{"formula": "open-framework Si (Si24)", "case": "Be on a lattice site (Be_Si) (site 3 of 3), site fraction 1/36", "xc": "HSE06", "calculated largest energy gap near the Fermi level [eV]": 0.316, "calculated energy of the lowest unoccupied state relative to the highest occupied state [eV]": 0.000, "experiment": "undoped Si (Cmcm): band gap = 1.29 eV (powder, optical absorption edge)"}